crystal & symmetry & case & expt. & theory & remark & result \\
\hline
HCl & I4mm, tetragonal & P = 1 GPa & HCl (Cmc21) at ambient pressure: volume = 19.77 Å³/atom (diffraction) & r2SCAN+D3(BJ) & doubtful & atomic volume 17.2 Å^3/atom \\
Rb2Ni3PbF12 & R-3m & - & - & PBE+U & - & largest local spin magnetic moment μ$_{spin}$ 1.840 μB \\
rock-salt LiCl & - & - & a = 5.13 Å (rock-salt (B1), 298 K), density = 2.07 g/cm³ (rock-salt) & r2SCAN & - & lattice parameter a 5.082 Å; density 2.146 g/cm³ \\
rock-salt ScN & - & - & smallest direct gap = 2.1 eV (rock-salt) & revPBE & doubtful: the gap is so narrow that the bands may be crossed or inverted & calculated min. direct gap 0.982 eV \\
Ga2AlN3 & Imm2 & - & Ga2AlN3 (alloy, P63mc): band gap = 4.09 eV (film, photoluminescence peak) & HSE06@PBE & - & calculated VBM–CBM gap 3.56 eV \\
SnMoS$_{2}$Se$_{2}$ & P2/m, monoclinic & - & - & rev-vdW-DF2 & - & formation energy -0.43 eV atom⁻¹ \\
Sn$_{2}$SSe & - & 2D slab, in the unit cell of Ge$_{2}$SSe & - & PBE0@PBE & - & calculated min. direct gap 2.424 eV \\
sinoite (Si$_{2}$N$_{2}$O) & - & (001)-plane biaxial strain: +3% & unstrained Si2N2O (Cmc21): volume = 11.76 Å³/atom (diffraction) & PBE+D3(BJ) & - & atomic volume 12.4 Å^3/atom \\